{"compound": "NbTi2SSe5", "space_group": "P3m1", "system": "+3% biaxial strain in the (0001) plane, other dimensions held", "method": "HSE06", "remark": "doubtful", "density of states N(E) averaged over approximately E_F ± 0.2 eV [states/eV per atom]": 0.303}
{"compound": "Pb5 S2 Se1 Te2", "space_group": "I4mm", "system": "at 2 GPa", "method": "HSE06", "calculated lowest direct band-gap energy E_dir [eV]": 0.688}
{"compound": "WMoRe2Te8", "space_group": "Imm2", "method": "r²SCAN+rVV10", "remark": "doubtful: two programs disagree under rev-vdW-DF2", "formation energy [eV/atom]": 0.00}
{"compound": "In3GaP4", "space_group": "Amm2", "system": "+2.25% biaxial strain in the (001) plane", "method": "GW (G0W0@PBE)", "calculated band-gap energy [eV]": 0.90, "experiment": "In0.75Ga0.25P (P63mc): band gap = 1.6 eV (nanostructure, 10 K, photoluminescence assigned to band-to-band emission)"}
{"compound": "Pt2Si3", "space_group": "P63/mmc", "method": "HSE12s", "calculated band-gap energy [eV]": 0.00}
{"compound": "Mg2SnSiN4", "space_group": "I-42m", "system": "+1% uniaxial strain along [001], other dimensions held", "method": "DSH", "calculated lowest direct band-gap energy E_dir [eV]": 3.691, "median optical excitation energy [eV]": 9.284}
{"compound": "Ag2CdZn3Ga2S8", "space_group": "P1", "system": "at 8 GPa", "method": "PBEsol", "hole effective mass (harmonic mean over directions) [m0]": 0.458}
{"compound": "Co2 Si3 Ti1 Zr2", "space_group": "Cmc2₁", "system": "+2% biaxial strain in the (001) plane, other dimensions held", "method": "HSE06", "density of states N(E) averaged over approximately E_F ± 0.4 eV [states/eV per atom]": 0.515, "E_strain [meV atom⁻¹]": 15.32, "mean biaxial stress (tension positive) [GPa]": 7.925}
{"compound": "Ge1 Ta7", "space_group": "Pm3̄", "method": "r2SCAN", "Poisson's ratio (Hill)": 0.294, "aggregate compressional wave velocity V_P [km s⁻¹]": 4.558, "polycrystalline shear wave velocity [km s⁻¹]": 2.463, "Debye temperature from elastic wave velocities [K]": 313.6}
{"compound": "Au2InBi2", "space_group": "P21/m", "system": "+0.8% biaxial strain in the (100) plane", "method": "PBEsol", "remark": "doubtful", "density of states N(E) averaged over approximately E_F ± 0.2 eV [states/eV per atom]": 0.365}
{"compound": "Au4 Ti1", "space_group": "I4/m", "system": "+1% biaxial strain in the (001) plane", "method": "HSE06", "E_strain [meV atom⁻¹]": 0.857, "mean biaxial stress (tension positive) [GPa]": 0.870}
{"compound": "Ga2 Pd4 Sc1 Zn1", "space_group": "I4̄m2", "method": "r2SCAN", "formation energy [eV/atom]": -0.74}
{"compound": "ScPt6Cd", "space_group": "P4/mmm", "method": "HSEsol", "average volume per atom [Å³ per atom]": 15.4}
{"compound": "Ge1 Se4 Sn1", "space_group": "C2/m", "method": "r²SCAN+rVV10", "remark": "doubtful: two programs disagree under rev-vdW-DF2", "average volume per atom [Å³ per atom]": 25.1}
{"compound": "In4 La3 Y1", "space_group": "P4/mmm", "system": "+4.5% uniaxial strain along [100], other dimensions held", "method": "MACE-MPA-0 (machine-learned potential)", "E_strain [meV atom⁻¹]": 9.448, "axial stress under uniaxial loading (tensile positive) [GPa]": 2.098}
{"compound": "N5 Ti1 V2 Zr2", "space_group": "R3m", "system": "+1.5% uniaxial strain along [0001], other dimensions held", "method": "PBEsol", "density of states N(E) averaged over approximately E_F ± 0.2 eV [states/eV per atom]": 0.507, "E_strain [meV atom⁻¹]": 2.952, "axial stress under uniaxial loading (tensile positive) [GPa]": 6.811}
{"compound": "Ge5 Ni2 Pt3 Ti5", "space_group": "C2", "system": "at 10 GPa", "method": "evGW@r²SCAN", "calculated band-gap energy [eV]": 1.04}
{"compound": "Cr1 In1", "space_group": "P4/nmm", "method": "r2SCAN", "remark": "not the ground state; doubtful", "average volume per atom [Å³ per atom]": 17.2}
{"compound": "Pd3 Pt3 V2", "space_group": "Pmmm", "method": "SevenNet-0 (machine-learned potential)", "average volume per atom [Å³ per atom]": 14.9}
{"compound": "Sc2VAsO8", "space_group": "I-4", "system": "+2% uniaxial strain along [001]", "method": "HSE06", "remark": "doubtful", "hole effective mass (harmonic mean over directions) [m0]": 2.527}
{"compound": "Ba2 O1 P2 Sc2", "space_group": "I4/mmm", "method": "r2SCAN", "lattice parameter along the a axis [Å]": 4.241, "c-axis lattice parameter [Å]": 21.65, "mass per unit volume [g/cm^3]": 3.774, "mean nearest-neighbor separation [Å]": 2.624}
{"compound": "Co2 Mg2 Si1", "space_group": "P4/mbm", "method": "SevenNet-l3i5 (machine-learned potential)", "formation energy [eV/atom]": -0.18}
{"compound": "Y3GeC", "space_group": "Pm-3m", "method": "PET-OMat-S (machine-learned potential)", "average volume per atom [Å³ per atom]": 22.3}
{"compound": "As1 Bi1 P4 Y6", "space_group": "C2/m", "system": "+1.6% uniaxial strain along [001]", "method": "LDA (VWN)", "density of states N(E) averaged over approximately E_F ± 0.4 eV [states/eV per atom]": 0.159}